Calculated properties

trigonal NaLi2AcP2 in P-3m1 was studied in DFT-HSE06, where its calculated band gap equals 1.48 eV.
orthorhombic Pd6CuAl2 in Fmmm was studied in DFT-HSE06, where its N(E) within ~0.2 eV of E_F equals 0.248 states/eV per atom.
Within HSEsol, orthorhombic ordered Si1.5Ge0.5C in Cmc21 (+0.5% uniaxial deformation along [100]) is found to have a calculated minimum direct energy gap of 2.125 eV.
cubic Cs2SiH6 in Fm-3m (+2% uniaxial deformation along [001]) was studied in DFT-HSE06, where its D_calc equals 3.172 g/cm3, its mean nearest-neighbor separation equals 1.929 Å, its minimum distance from Si to its nearest neighbors equals 1.607 Å, its longest Si bond length in the first coordination shell equals 1.609 Å and its mean strain normal to the load axis equals -0.521 %.
Within r²SCAN+rVV10, orthorhombic AlNbRu2Co2 in Imm2 is found to have a cell volume per atom of 13.4 Å³/atom.
MgCdZn4P4 in C2/m was studied in DFT-r2SCAN, where its unit cell dimension a equals 14.83 Å, its lattice parameter b equals 3.945 Å, its unit-cell edge length c equals 6.833 Å, its D_calc equals 4.879 g/cm3, its mean nearest-neighbor separation equals 2.483 Å and its conventional unit cell angle β equals 117.3 °.
trigonal Al3SbAs2 in P-3m1 (P-3m1 atomic arrangement with 17% mixed pairs) was studied in DFT-HSE06 (remark: doubtful: it includes the strain energy of another functional's geometry), where its relative energy vs. the P-3m1 ordering with 33% heteroatomic pairs equals 0.179 meV/atom.
trigonal ScTi3Bi2P2 in P-3m1 (P3m1 atomic arrangement with 2% mixed pairs) was studied in DFT-r2SCAN, where its cell volume per atom equals 19.7 Å³/atom.
Within DFT-r2SCAN, rhombohedral HfTi2Cr2N5 in R3m (fixed HfTi2Mo2N5 cell) (remark: doubtful) is found to have a mean nearest-neighbor separation of 2.142 Å and an avg. NN distance at the Cr site (6 neighbors) of 2.131 Å.
Within DFT (LDA), trigonal HfWSe4 in P-3m1 is found to have a formation enthalpy of -0.77 eV atom⁻¹.
tetragonal Sr3HfTiO7 in I4mm (biaxially strained by +2.25% in the (110) plane, cell otherwise fixed) was studied in DFT-r2SCAN, where its strain energy per atom equals 13.98 meV/atom and its mean in-plane normal stress in the tension-positive convention equals 7.081 GPa.
CoPt6Cu5 in Immm was studied in PET-OMat-S (machine-learned potential), where its isotropic shear modulus μ (Hill approximation) equals 63.80 GPa, its E_Hill equals 171.8 GPa, its Poisson's ratio ν_H in the Hill approximation equals 0.346, its polycrystalline longitudinal elastic wave velocity v_l equals 4.175 km s⁻¹, its aggregate shear-wave velocity V_S equals 2.026 km s⁻¹ and its θ_D from elastic constants equals 282.8 K.
rhombohedral Pb4MgS2Se3 in R-3m was studied in DFT-HSE06, where its θ_D from elastic constants equals 224.2 K.
hexagonal CoNiAl6 in P-6m2 was studied in MACE-MPA-0 (machine-learned potential) (remark: without LO-TO splitting), where its top zone-centre optical mode equals 406 cm⁻¹.
Within rev-vdW-DF2, SnPt2O6 in C2/m (remark: doubtful) is found to have an electron band mass of 1.00 mₑ.
Within r²SCAN+rVV10, orthorhombic lithium trisilicate in Pbcm (+0.8% uniaxial deformation along [100]) (remark: doubtful) is found to have a reciprocal of the direction-averaged inverse hole effective mass of 4.543 mₑ.
Within optB86b-vdW, tetragonal Hf2Ti3CN4 in I4mm is found to have a N(E) within ~0.2 eV of E_F of 0.376 states/eV per atom.
Within PET-OMat-S (machine-learned potential), trigonal Mg2Zn2Se3Te in P3m1 (remark: without LO-TO splitting) is found to have a top zone-centre optical mode of 320 cm⁻¹.
Within PET-MAD-S 1.6 (machine-learned potential), orthorhombic indium antimonide in Pmna (-3% uniaxial deformation along [001]) is found to have a cell volume per atom of 27.5 Å³/atom. Experiment gives unstrained InSb (F-43m) a volume of 34.12 Å³/atom (diffraction).
monoclinic Cu2InGa4 in C2/m (biaxially strained by +1.5% in the (100) plane) was studied in DFT-r2SCAN, where its longest Ga bond length in the first coordination shell equals 3.149 Å and its strain perpendicular to the (100) plane equals -1.250 %.
orthorhombic ScAgAlSn in Pmmm was studied in OFR2, where its formation enthalpy equals -0.37 eV atom⁻¹.
Within GFN1-xTB (tight binding), ZrS2 in P63/mmc (remark: doubtful: it relaxed to a cell whose proportions differ from the given one's by over 8%) is found to have a cell volume per atom of 21.2 Å³/atom.
Within DFT-PBEsol, SmCo3B in Pm-3m (on the lattice of SmRh3B) is found to have a calculated band gap of 0.00 eV.
Within DFT-PBEsol, rhombohedral CaLi4P2 in R-3m is found to have a formation enthalpy of -0.85 eV atom⁻¹.